| Compound | Space group | Case | Theory | Remark | Result | experiment |
|---|---|---|---|---|---|---|
| orthorhombic ZrHfGeSiO8 | #47 | - | AM05 | - | volume per atom 11 Å3/atom | - |
| hexagonal LiY3S3Se2 | #189 | - | GGA-PBEsol | doubtful | hole effective mass (harmonic mean over directions) 0.894 m_e | - |
| hexagonal HfMoN2 | #187 | neutral Hf(Mo), pure-element reservoirs, 36-atom supercell | PW91 | doubtful: it includes the strain energy of another functional's geometry | ΔE_f -4.1 eV | - |
| β-brass (CuZn) | - | (110) face, 8.2 Å thick film | GGA-PBEsol | - | density of states within about 0.2 eV of the Fermi energy 0.296 states/eV per atom | - |
| B2 PdCu (110) | - | 12.8 Å thick film | GGA-PBE | doubtful | density of states within about 0.2 eV of the Fermi energy 0.731 states/eV per atom | - |
| cubic LaYAl4 | #216 | Zr(La), 1 out of 4 | GGA-PBE | - | density of states within about 0.4 eV of the Fermi energy 0.548 states/eV per atom | - |
| α-GeTe | R3m | (11-20) surface, 8.3 Å film | HSE06@PBE | - | IP 4.7 eV | - |
| monoclinic WGeSi | #8 | - | AM05 | - | density of states within about 0.4 eV of the Fermi energy 0.184 states/eV per atom | - |
| WMoN2 | Pmm2 | neutral W vacancy, 32-atom cell, from the pure elements | r²SCAN | doubtful: it includes the strain energy of another functional's geometry | ΔE_f -2.2 eV | - |
| β-TaNO | #14 | Mo(Ta), 1 out of 8 | r2SCAN+rVV10 | - | calculated widest DOS gap near the Fermi level E_F 1.173 eV; calculated electronic gap between occupied and empty levels 0.254 eV | undoped TaNO (P21/c): band gap 2.5 eV (approximate value) |
| monoclinic Zr4CN3 | #12 | S(N) (site 2 of 2), x_S = 8.33% | r²SCAN | doubtful: the average over energy may be far from the value at the Fermi level itself, and can even change the other way | density of states within about 0.4 eV of the Fermi energy 0.267 states/eV per atom | - |
| tetragonal CdZnSe2 | #115 | neutral Cd(Zn), biaxially strained by +3% in the (001) plane, supercell of 32 atoms, pure-element chemical potentials | GGA-PBEsol | - | ΔE_f 0.1 eV | - |
| Mg3Cd3Zn6Se11S | P31m | - | GGA-PBEsol | - | volume per atom 24 Å3/atom | - |
| monoclinic In2Ga3As5 | #5 | - | GGA-PBEsol | - | Debye temperature from elastic wave velocities 281.8 K | - |
| rhombohedral TaS2 | #166 | neutral O(i), supercell size: 24 atoms, chemical potential limit: S-rich | vdW-DF-C09 | doubtful: it includes the strain energy of another functional's geometry | ΔE_f 0.0 eV | - |
| rhombohedral MgZnSe2 | #160 | P(Se) (next to 3 Mg and 1 Zn), x_P = 12.5% | HSE | - | calculated widest DOS gap near the Fermi level E_F 1.936 eV; calculated electronic gap between occupied and empty levels 0.000 eV; total magnetic moment per cell 0.981 Bohr magnetons; max. atomic spin moment m_s 0.302 Bohr magnetons | - |
| rhombohedral Bi (10-11) | #166 | 18.9 Å thick film | optB86b-vdW | - | calculated energy gap 0.0 eV | bulk Bi (R-3m): smallest direct gap 0.01 eV (semimetal, gap at L point, approximate) |
| tungstenite (WS2) | #194 | two-dimensional (2D) nanosheet, layer count 2 | GGA-PBE | - | IP 5.3 eV | WS2 (R3m): ionisation energy 5.74 eV (film, 1 layer) |
| cubic BN (110) | - | 12.7 Å thick film | GGA-PBEsol | - | conduction band minimum below the vacuum level 4.3 eV | BN (cubic, F-43m): electron affinity -0.3 eV |
| cubic Sn4Ge3C | #215 | - | GGA-PBEsol | - | density of states within about 0.4 eV of the Fermi energy 0.163 states/eV per atom; excess enthalpy over a mechanical mixture of F-43m SnC and F-43m SnGe 146.6 meV atom⁻¹ | - |
| rhombohedral CsLaS2 | #166 | Sb(S), 1 out of 14 | GGA-PBE | - | lattice constant a 4.387 Å; cell parameter along the c axis 24.39 Å; average bond length at the dopant site (3 nearest neighbors) 3.250 Å; volume change per atom 2.458 % | - |
| ScInN2 | P4/mmm | (110) surface, 9.1 Å film | GGA-PBEsol | - | specific surface energy 1.0 J/m2 | - |
| BeFeNiSi | F-43m | (110) surface, 3.8 Å film | GGA-PBE | doubtful | E_vac − E_F 4.8 eV | - |
| diaspore (HAlO2) | - | (010) face, 7.1 Å thick film | GGA-PBEsol | - | conduction band minimum below the vacuum level 2.6 eV | - |